DFT results

* Al5As2Sb3 in R-3m, -1% uniaxial strain along [0001]: r2SCAN mean transverse strain 0.302 %
* trigonal ZrSn3S7Te in P3m1, +1.6% uniaxial strain along [1-100], other dimensions held: LDA density of states within about 0.4 eV of the Fermi level 0.161 states/eV per atom
* rhombohedral aluminum nitride AlN in R3m: HSE06 theoretical smallest direct gap 5.596 eV [observed: AlN (F-43m): smallest direct gap 5.93 eV (film, spectroscopic ellipsometry)]
* trigonal Mo2VSe2Te4 in P3m1, +2% biaxial strain in the (0001) plane: PBEsol+DMFT largest lasting moment of a d shell in the paramagnet 0.798 μB, largest instantaneous moment of a d shell 1.950 μB, mass enhancement of the quasiparticles 1.701
* tetragonal indium gallium aluminum phosphide InGa2AlP4 in I-4: MACE-MPA-0 (machine-learned potential) shear modulus (Hill average) 41.14 GPa, Young's modulus (Hill average) 105.8 GPa, elastic constant C11 123.2 GPa, elastic constant C12 63.22 GPa, elastic constant C13 62.34 GPa, elastic constant C33 119.9 GPa
* rhombohedral CClN in R3m: PET-MAD-S 1.6+D3(BJ) (machine-learned potential) shear modulus (Hill average) 4.32 GPa, Young's modulus (Hill average) 11.43 GPa, elastic constant C11 12.98 GPa, elastic constant C12 6.20 GPa, elastic constant C13 1.45 GPa, elastic constant C33 71.66 GPa
* Nb3Fe2Au in P4/mmm: r2SCAN theoretical band gap 0.00 eV
* tetragonal NbCo2Ag intermetallic in P4/mmm, P4/mmm order with 33% unlike pairs: AM05 density of states within about 0.4 eV of the Fermi level 0.741 states/eV per atom
* orthorhombic Cu2SnS2Se in Cmc21: r2SCAN lowest optical phonon at the zone centre (negative if imaginary) 51.85 cm⁻¹
* monoclinic zinc beryllium sulfide ZnBe2S3 in Cc: MS-PBEl onset of strong absorption (10 per μm) 4.947 eV, reflectance at 589 nm 16.96 %, refractive index at 589 nm 2.400, extinction coefficient at 589 nm 0.000, refractive index at 193 nm 3.712, extinction coefficient at 193 nm 1.519
* tetragonal cadmium aluminum telluride CdAl2Te4 in P-42m: HSE06 density 4.888 g/cm³, mean distance to the nearest neighbour 2.672 Å, lattice constant a 5.990 Å, lattice constant c 6.408 Å, mean distance from the Cd site to its 4 nearest neighbours 2.823 Å [observed: CdAl2Te4 (defect chalcopyrite, I-4): density 5.1 g/cm³ (structure uncertain)]
* monoclinic C8H18N2Se4 in C2/m: r²SCAN+D3(BJ) formation energy -0.08 eV/atom
* trigonal strontium nickel platinum oxide Sr2NiPtO6 in P-3m1: mBEEF (remark: doubtful) hole mass (harmonic mean over directions) 3.223 m_e
* trigonal Hg3SSe2 in P3m1, +2% uniaxial strain along [0001]: r2SCAN mean transverse strain -0.645 %
* orthorhombic cadmium tin zinc oxide CdSn2ZnO4 in Imm2: SevenNet-l3i5+D3(BJ) (machine-learned potential) (remark: without LO-TO splitting) highest zone-center phonon 520 cm-1
* L12 FePd3 in Pm-3m: LDA magnetic moment 1.05 μB/atom [observed: saturation moment per atom 1 μB (Cu3Au type, approximate value)]